Simulation summary

r2SCAN meta-GGA predicts that WPdTe₃Se (P3m1) (remark: doubtful: it relaxed to a cell whose proportions differ from the given one's by over 8%) has a V/N of 26 Å^3/atom.

r²SCAN+SOC predicts that Ni₈AuInSn₂ (P3m1) (at 16 GPa) has a V/N of 12 Å^3/atom.

SevenNet-l3i5 (machine-learned potential) predicts that CuAu-I-type PtMn (remark: doubtful: it relaxed to a cell whose proportions differ from the given one's by over 8%) has a V/N of 15 Å^3/atom. Experiment gives PtMn (P4/mmm) a volume of 14.66 Å³/atom (diffraction).

vdW-DF-cx gives La₂PdP₂ (P6₃/mmc) (at 1.5 GPa) a V/N of 23 Å^3/atom.

rVV10 gives C₃H₃BrN₂O₃ (P2₁/m) (biaxially strained by +0.5% in the (100) plane) a V/N of 12 Å^3/atom.

MACE-MPA-0 (machine-learned potential) gives MgPt₂Si₂ (Cmcm) a V/N of 17 Å^3/atom.

rev-vdW-DF2 predicts that Sc6SeTe8 (P3m1) (+1% biaxial strain in the (0001) plane) has a V/N of 29 Å^3/atom.

r2SCAN meta-GGA gives Cu₂CdHfSe₄ (I4̄2m) (uniaxial [001] strain of -0.5%) a V/N of 24 Å^3/atom.

MS2 gives Pd₃In (Pm3̄m) (uniaxial [111] strain of +1.6%) a V/N of 16 Å^3/atom.

PET-OMat-S (machine-learned potential) gives MnFeNi₆ (P4/mmm) a V/N of 11 Å^3/atom.

MACE-MPA-0 (machine-learned potential) predicts that CrN (P6̄m2) has a V/N of 8 Å^3/atom. Experimentally, CrN (Fm-3m) has a volume of 8.92 Å³/atom (diffraction).

SevenNet-l3i5 (machine-learned potential) gives MgLuNi₂P₂ (P3̄m1) a V/N of 16 Å^3/atom.

MACE-MPA-0 (machine-learned potential) predicts that TaWMo₄RuIr (Pmm2) has a V/N of 16 Å^3/atom.

PET-OMat-S (machine-learned potential) predicts that FeP (I4/mmm) has a V/N of 12 Å^3/atom. Experiment gives FeP (Pna21) a volume of 11.65 Å³/atom (diffraction).

r2SCAN meta-GGA predicts that LaTaN₂O (Fmmm) (relaxed from C2/m) has a V/N of 13 Å^3/atom.

MACE-MPA-0 (machine-learned potential) gives IrGa₂O₆ (Pnnm) (uniaxial [100] strain of +1%) a V/N of 11 Å^3/atom.

MACE-MPA-0 (machine-learned potential) predicts that Ti3Co5 (Cmmm) (+1% uniaxial strain along [001]) has a V/N of 12 Å^3/atom.

rSCAN predicts that rock-salt TaC has a V/N of 11 Å^3/atom. Experimentally, it has a volume of 11.04 Å³/atom (diffraction).

r2SCAN meta-GGA predicts that ZrGa2-type TiAl₂ has a V/N of 16 Å^3/atom. When TiAl2 (Cmmm) is measured, the volume is 16.09 Å³/atom (diffraction).

r2SCAN meta-GGA predicts that La₂Co₂CSi₂ (C2/m) has a V/N of 18 Å^3/atom.

r2SCAN meta-GGA predicts that YSc₂Pd₃ (P4/mmm) (biaxially strained by +1.6% in the (001) plane) has a V/N of 19 Å^3/atom.

MN15 predicts that beta-Mn2V2O7 (C2/m) (-1.6% biaxial strain in the (001) plane) has a V/N of 12 Å^3/atom. As measured, unstrained Mn2V2O7 (C2/m) has a volume of 12.85 Å³/atom (diffraction).

r2SCAN meta-GGA predicts that HgSe (P3₂21) (uniaxial [11̄00] strain of +2.4%) has a V/N of 28 Å^3/atom. Experimentally, unstrained HgSe (F-43m) has a volume of 27.98 Å³/atom (diffraction).

GFN1-xTB (tight binding) gives In5AlP5Bi (P3m1) a V/N of 28 Å^3/atom.